First-principles data

Fe3PtNi2 [C2/m]
functional: EAM (force field)
remark: without LO-TO splitting
top zone-centre optical mode: 285 cm⁻¹

t-HfO2, -1% (110) biaxial strain
functional: GLLB-SC
calculated direct gap Eg,dir: 7.811 eV
observed: unstrained HfO2 (phase not stated): smallest direct gap 5.9 eV

HgBa2CuO4 [P4/mmm]
functional: MACE-MPA-0 (machine-learned potential)
lowest optical phonon frequency at Γ (imaginary shown as negative): 43.88 cm⁻¹

In2SeS [R3m]
functional: PBE+D3(BJ)
hole conductivity effective mass (directional harmonic mean): 0.170 m_e

BiVS4 [P2/m], -0.75% uniaxial strain along [010]
functional: DFT (LDA)
remark: doubtful: the average over energy may be far from the value at the Fermi level itself, and can even change the other way
DOS within ~0.2 eV of EF: 0.359 states/eV per atom

Ti3Pt3Ge2Si [C2221]
functional: DFT-PBE
enthalpy of formation: -0.88 eV per atom

PdSi [Fm-3m]
functional: PW91
enthalpy of formation: -0.08 eV per atom
observed: PdSi (Pnma): formation enthalpy -57.7 kJ/mol (298 K)

WC-type VN
functional: LAK
calculated energy gap: 0.00 eV
observed: VN (NaCl type, Fm-3m): band gap 0 eV (a metal, no gap)

SnSi4C5 [R3m]
functional: DFT-PBEsol
me*: 0.36 m_e

Pb3SnTi2O9 [P4mm]
functional: DFT-PBE
me*: 0.53 m_e

Ta2O5 [Pmm2]
functional: MACE-MPA-0 (machine-learned potential)
remark: doubtful
average volume per atom: 12.8 A^3/atom
observed: Ta2O5 (Pmmm): volume 12.73 Å³/atom (diffraction)

Ga3AlN2P2 [P3m1]
functional: PET-OMat-S (machine-learned potential)
lowest optical phonon frequency at Γ (imaginary shown as negative): 62.32 cm⁻¹

ScInN2 [P4/mmm]
functional: LDA+SOC
calculated energy gap: 0.54 eV

HfPtSi [Pnma], +2.4% (001) biaxial strain
functional: DFT-PBE
calculated energy gap: 0.00 eV

PbZrO3 [Amm2], -1% (001) biaxial strain
functional: DFT (LDA)
calculated energy gap: 2.51 eV

sulvanite Cu3NbS4 [P-43m], using the Cu3VS4 cell parameters
functional: DFT-PBE
mean NN distance: 2.329 Å
mean distance d_avg of the 4 nearest atoms from the Nb site: 2.321 Å

BaPbZr2O6 [P4/mmm], (001) biaxial strain, ε∥ = +1%, ε⊥ = 0
functional: DFT (LDA)
ΔE vs. the undeformed cell: 3.803 meV per atom
direction-averaged in-plane stress σip (positive for tension): 4.120 GPa

CuAu-ordered InGaP2
functional: DFT (LDA)
lowest optical phonon frequency at Γ (imaginary shown as negative): 77.51 cm⁻¹

InGa3TeSe3 [P3m1], -1.6% (0001) biaxial strain
functional: PBE+D3(BJ)
average volume per atom: 26.5 A^3/atom

Hf4Cr5Mn3 [P63/mmc]
functional: DFT-PBE
net spin moment: 0.00 Bohr magnetons per atom

Zn3CTe [Pmmm]
functional: DFT-PBE
DOS within ~0.2 eV of EF: 0.210 states/eV per atom

Eu3Ni4Ga4 [I-43m]
functional: PBE+U
average volume per atom: 19.4 A^3/atom
observed: volume 19.21 Å³/atom (diffraction)

GaAlPSb [Pmm2], -1% biaxial strain in the (010) plane
functional: PET-OMat-S+D3(BJ) (machine-learned potential)
lowest optical phonon frequency at Γ (imaginary shown as negative): 67.65 cm⁻¹

B2 NiZr
functional: PET-OMat-S (machine-learned potential)
bulk modulus B0: 133 GPa

zinc-blende AlP [F-43m], +1.2% biaxial strain in the (110) plane
functional: GFN1-xTB (tight binding)
lowest optical phonon frequency at Γ (imaginary shown as negative): 352.4 cm⁻¹

Co3Ni2Si10 [C2/m]
functional: MACE-MPA-0 (machine-learned potential)
average volume per atom: 13.1 A^3/atom

SrHfO3 [Pnma]
functional: HSE06@PBE
calculated direct gap Eg,dir: 6.030 eV
observed: SrHfO3 (Pnma): band gap 6.1 eV (film, spectroscopic ellipsometry)

BiSbTe3 [R3m]
functional: PBE+D3(BJ)
average volume per atom: 32.5 A^3/atom

B2NP [P3m1]
functional: PET-OMat-S (machine-learned potential)
elastic stiffness c44: 162.9 GPa

SnSiSe4 [C2], (001) biaxial strain, ε∥ = +1%, ε⊥ = 0
functional: HSE06@PBE
calculated energy gap: 1.78 eV

WSeTe [P63mc]
functional: SevenNet-0+D3(BJ) (machine-learned potential)
average volume per atom: 22.5 A^3/atom

Mg3SSe2 [P3m1]
functional: DFT-r2SCAN
calculated energy gap: 3.38 eV